Calculated properties

Nb₅Ta₂, thin (0001)-oriented layer, about 13 Å thick ({111} on the underlying cubic axes) by DFT-PBEsol => lattice constant a 4.629 Å, mean distance to the nearest neighbour 2.715 Å, height between the outermost atoms 11.60 Å
TlBC4N4 (C2/c), Ge substituting for C, 1 in 16 by DFT-r2SCAN => lattice constant a 9.969 Å, lattice constant b 14.39 Å, lattice constant c 7.159 Å, mean distance from the doped site to its nearest neighbour 1.655 Å, change in volume per atom 2.790 %
BaTiO3 (Amm2), Lu substituting for Ba, 1 in 8 by DFT-r2SCAN => lattice constant a 3.975 Å, lattice constant b 5.634 Å, lattice constant c 5.678 Å, change in volume per atom -2.362 %
tetragonal AlPt₃ (P4/mbm), zirconium atom occupying an aluminum lattice site, 1 in 8 by DFT-r2SCAN => lattice constant a 5.526 Å, lattice constant c 7.818 Å, mean distance from the doped site to its 10 nearest neighbours 2.795 Å, change in volume per atom 1.173 %
Pb7SnSe3Te5 (P1) by DFT-r2SCAN => lattice constant a 4.518 Å, lattice constant b 7.818 Å, lattice constant c 15.60 Å
chalcopyrite copper gallium telluride, silver atom occupying a copper lattice site, 1 in 10 by DFT-r2SCAN => lattice constant a 6.057 Å, lattice constant c 12.06 Å, mean distance from the doped site to its 4 nearest neighbours 2.742 Å, change in volume per atom 1.198 %
monoclinic Al₅In₃N₈ (Cm) by DFT-r2SCAN => lattice constant a 12.01 Å, lattice constant b 3.250 Å, lattice constant c 11.37 Å
rhombohedral Mn₁₂Ge₅ (R32) by DFT-r2SCAN => lattice constant a 7.104 Å, lattice constant c 16.96 Å
rhombohedral Al₇P₃As₄ (R3m) by DFT-r2SCAN => lattice constant a 3.954 Å, lattice constant c 67.82 Å
Mg2PdO4 (Imma), Li substituting for Mg (6-fold site), 1 in 16 by DFT-r2SCAN => lattice constant a 5.881 Å, lattice constant b 6.050 Å, lattice constant c 8.543 Å, mean distance from the doped site to its 6 nearest neighbours 2.086 Å, change in volume per atom -0.386 %
tetragonal InSc₂N₃ (P4/mmm) by DFT-r2SCAN => lattice constant a 3.214 Å, lattice constant c 13.74 Å
rhombohedral AlFeMnMoV (R3m), gallium atom occupying an aluminum lattice site, 1 in 7 by DFT-r2SCAN => lattice constant a 4.077 Å, lattice constant c 12.95 Å, mean distance from the doped site to its 14 nearest neighbours 2.692 Å, change in volume per atom -0.029 %
tetragonal ruthenium dioxide (P4₂/mnm), cadmium atom occupying a ruthenium lattice site, 25% Cd by DFT-r2SCAN => lattice constant a 4.588 Å, lattice constant c 3.164 Å, mean distance from the doped site to its 6 nearest neighbours 2.190 Å, change in volume per atom 6.787 %
trigonal TiSi₇C₈ (P3m1), nitrogen atom occupying a carbon lattice site (site 4 of 8), 4.17% N by DFT-r2SCAN => lattice constant a 3.093 Å, lattice constant c 20.51 Å, mean distance from the doped site to its 4 nearest neighbours 1.918 Å, change in volume per atom -0.365 %
Ni12ZnSb3 (P4/mmm) by DFT-r2SCAN => lattice constant a 3.675 Å, lattice constant c 14.40 Å
triclinic Ga₈TeSe₅S₂ (P1) by r²SCAN+D3(BJ) => lattice constant a 3.758 Å, lattice constant b 6.487 Å, lattice constant c 16.64 Å
tetragonal rubidium tetracyanoborate (I4₁/a), indium atom occupying a boron lattice site, 1 in 4 by DFT-r2SCAN => lattice constant a 7.299 Å, lattice constant c 14.64 Å, mean distance from the doped site to its 4 nearest neighbours 2.149 Å, change in volume per atom 5.207 %
cubic Sr₃GeO₅ (P4̄3m) by DFT-HSE06 => lattice constant a 5.302 Å
orthorhombic PNF₂ (Cmc2₁) by HSE06+D3 (remark: doubtful: two programs disagree under rVV10) => lattice constant a 8.505 Å, lattice constant b 5.253 Å; vs lab value: a = 8.69, b = 5.38, c = 4.86 Å (217 K, X-ray fibre diffraction, on the paper's own axes)
Nb4Rh5As5 (C2), Ni substituting for Rh (7-fold site), 1 in 10 by DFT-r2SCAN => lattice constant a 13.13 Å, lattice constant b 5.938 Å, lattice constant c 9.266 Å, mean distance from the doped site to its 7 nearest neighbours 2.467 Å, change in volume per atom -1.180 %
Ba2AuP (R3m) by DFT-r2SCAN => lattice constant a 4.632 Å, lattice constant c 23.82 Å
Hf3Fe2In3 (P31m), Sn substituting for In, 1 in 9 by DFT-r2SCAN => lattice constant a 7.251 Å, lattice constant c 3.235 Å, mean distance from the doped site to its 12 nearest neighbours 3.038 Å, change in volume per atom 0.004 %
monoclinic SnIrS₄ (C2/m) by r²SCAN+D3(BJ) => lattice constant a 11.00 Å, lattice constant b 3.574 Å, lattice constant c 6.307 Å, density 5.998 g/cm³, mean distance to the nearest neighbour 2.395 Å, β of the conventional cell 101.3 °
orthorhombic Ba₂Se₃ (Cmc2₁), calcium atom occupying a barium lattice site, 1 in 12 by DFT-r2SCAN => lattice constant a 8.549 Å, lattice constant b 9.155 Å, lattice constant c 8.421 Å, mean distance from the doped site to its 7 nearest neighbours 3.220 Å, change in volume per atom -1.492 %